First-principles data

DFT-r2SCAN run on In2ScAl2N5 (space group I-4m2) finished: calculated bandgap = 1.51 eV
DFT-PBEsol run on δ-hafnium(III) nitride finished: volume = 11.4 Å³ per atom [experimental value: volume = 11.53 Å³/atom (diffraction)]
BLYP run on Ca3Hf2S7 (space group I4/mmm), same cell size and shape as Ca3Hf2Se7 finished: calculated lowest direct band-gap energy E_dir = 1.058 eV
CAM-B3LYP run on CdHg5SSe5 (space group P3m1) finished: calculated bandgap = 2.42 eV
DFT-PBEsol run on TiMnCo6 (space group P4/mmm), (001) in-plane biaxial strain of +1.5% (remark: doubtful) finished: strain perpendicular to the (001) plane = -0.624 %
optB88-vdW run on CrPt6As (space group P4/mmm) finished: total magnetic moment per atom = 0.48 μB per atom
DFT-r2SCAN run on Y2C3N6 (space group C2/m), (001) in-plane biaxial strain of -1.2% finished: E_strain = 2.386 meV atom⁻¹, ⟨σ∥⟩ (tension positive) = -2.189 GPa
Stillinger-Weber (force field) run on Zn2Cd3Se3Te2 (space group R3m) finished: bulk elastic modulus = 53 GPa
MACE-MPA-0 (machine-learned potential) run on Zr4MoN5 (space group R-3m) finished: G_Hill = 100.5 GPa, VRH-averaged elastic modulus E = 264.4 GPa, elastic modulus C11 = 375.5 GPa, elastic modulus C12 = 170.7 GPa, elastic modulus C13 = 184.1 GPa, elastic modulus C33 = 319.1 GPa
vdW-DF2 run on VZnCd2Ga3 (space group C2/m) (remark: doubtful: it includes the strain energy of another functional's geometry) finished: formation energy per atom = 0.23 eV atom⁻¹
HSEsol run on NaLiZnO2 (space group P3m1) finished: calculated bandgap = 3.27 eV
DFT-r2SCAN run on As3N5 (space group C2/c), pressure: 5 GPa finished: orientationally averaged effective hole mass (harmonic average) = 0.978 m0
DFT-HSE06 run on Mn3GaVSe8 (space group R3m), (0001) in-plane biaxial strain of -1% (remark: doubtful) finished: maximum atom-resolved spin moment = 3.449 μ_B
PET-OMAD-S (machine-learned potential) run on YSc3In2N6 (space group Amm2), -3.6% biaxial strain parallel to (001), zero out-of-plane strain finished: E_strain = 46.84 meV atom⁻¹, ⟨σ∥⟩ (tension positive) = -18.90 GPa
MS-PBEl run on MgCrRh4Ga2 (space group P4/mmm) (remark: doubtful: it includes the strain energy of another functional's geometry) finished: formation energy per atom = -0.63 eV atom⁻¹
r2SCAN-L run on LiGe2 (space group R-3m) finished: formation energy per atom = -0.13 eV atom⁻¹